Computed values

Crystal, Space group, System, Method, Remark, Result, experiment
ZrHfSiGe, Pm, biaxially strained by +2% in the (001) plane, GGA-PBEsol, -, electronic density of states near the Fermi level (within about 0.2 eV) 0.294 states/eV per atom; ΔE vs. the undeformed cell 10.24 meV per atom; direction-averaged in-plane stress σ_ip (positive for tension) 4.779 GPa, -
TiMoCN, P3m1, +1% uniaxial strain along [1-100], CHGNet 0.3.0 (machine-learned potential), -, ΔE vs. the undeformed cell -0.051 meV per atom; longitudinal stress in uniaxial tension (+) or compression (−) 1.443 GPa, -
PtHfSi, F-43m, biaxially strained by -1% in the (110) plane, GGA-PBE, -, density ρ 11.91 g/cm^3; average nearest-neighbor distance 2.617 Å; smallest first-neighbour distance of hafnium 2.625 Å; longest Hf–X distance (X = first-shell neighbor) 2.636 Å; out-of-plane strain ε_⊥ for the (110) orientation 0.886 %, -
NbTaAg2O6, R-3, -, GGA-PBEsol, -, m_e* 0.44 m0, -
MgCu2Se2, P-4m2, -, PBE+D3(BJ), -, bulk modulus K 74 GPa, -
B2 AlNi, Pm-3m, uniaxial strain ∥ [111]: -1%, EAM (force field), -, volume 11 Å3/atom, unstrained AlNi (Pm-3m): volume = 11.96 Å³/atom (diffraction)
PbGe7, P3m1, 4 GPa, GGA-PBEsol, -, DOS at E_F 0.152 states/eV per atom, -
Cr4CdMgSe8, F-43m, AFM stacking of FM (001) layers, GGA-PBE, doubtful: it includes the strain energy of another functional's geometry, energy difference ΔE relative to the ferromagnetically initialised solution 67.93 meV per Cr atom, -
SnZr2GeO8, Cmm2, -, rigid-ion Morse (force field), -, volume 12 Å3/atom, -
InHgAu2, P-6m2, 0.5 GPa, DFT-LDA, -, volume 21 Å3/atom, -
Heusler InCo2Fe, -, 6 GPa, GGA-PBEsol, doubtful, electronic density of states near the Fermi level (within about 0.2 eV) 0.312 states/eV per atom; near-E_F spin polarization 31.63 %, -
GaGd, Cmcm, biaxially strained by +0.5% in the (001) plane, GGA-PBEsol, -, magnetic moment per atom 3.7 μB per atom, -
Sb2SeTe2, R3m, -, rev-vdW-DF2, -, unit-cell parameter a 4.237 Å; lattice constant c 29.54 Å; density ρ 6.266 g/cm^3; average nearest-neighbor distance 2.978 Å, -
ScLaO3, R3c, -, GGA-PBEsol, -, density ρ 5.837 g/cm^3; average nearest-neighbor distance 2.126 Å; unit-cell parameter a 5.731 Å; lattice constant c 13.92 Å; average nearest-neighbor distance at the 6-coordinate La site 2.497 Å, "ScLaO3 (perovskite, Pnma): density = 5.786 g/cm³ (from unit-cell volume)"
Ba2Mn2OSe2F2, I4/mmm, spins ferromagnetic, HSEsol, -, highest spin moment of any atom 4.497 Bohr magnetons, -
Ga4NPAs2, I-4, -, HSE06 hybrid DFT, -, computed band gap 1.3 eV, -
ordered AlAs0.75P0.25, P-43m, -, GGA-PBEsol, -, computed minimum direct energy gap 1.216 eV, -
ordered Ge0.25Si0.75, P3m1, -, PW91, -, volume 21 Å3/atom, -
NbTa2N3, P-6, biaxially strained by -2% in the (10-10) plane, GGA-PBE, "doubtful: the average over energy may be far from the value at the Fermi level itself, and can even change the other way", electronic density of states near the Fermi level (within about 0.2 eV) 0.107 states/eV per atom, -
CoNiC2O6, R-3, +0.8% biaxial strain in the (10-10) plane, GGA-PBE, -, lattice constant c 15.08 Å; density ρ 4.163 g/cm^3; average nearest-neighbor distance 1.460 Å; smallest first-neighbour distance of nickel 2.092 Å; longest Ni–X distance (X = first-shell neighbor) 2.112 Å; out-of-plane strain ε_⊥ for the (10-10) orientation -0.569 %, -
Pt2Ir2GeSi3, Pm, -, GGA-PBE, -, ΔH_f -0.7 eV/atom, -
Al3Ba3SiGe2, R32, biaxially strained by +1.5% in the (0001) plane, GGA-PBE, -, out-of-plane strain ε_⊥ for the (0001) orientation -0.911 %, -
V7Ta3Ge6, P-62m, -, GGA-PBE, -, electronic density of states near the Fermi level (within about 0.4 eV) 0.732 states/eV per atom, -
ordered Mg0.5Zn0.5Se, P4/mmm, [110]–[001] shear strain: +2.25%, WC, doubtful, electronic density of states near the Fermi level (within about 0.2 eV) 0.149 states/eV per atom, -